Mg$_{2}$ScSn (#123), at 4 GPa by BEEF-vdW => lowest optical-branch frequency at the BZ center (negative for an imaginary mode) 152.4 cm-1
Ag₃AuTe₂ (R32) by r²SCAN+D4 => volume 28.6 Å³ per atom; vs experiment: Ag3AuTe2 (I4132): volume 23.30 Å³/atom (diffraction)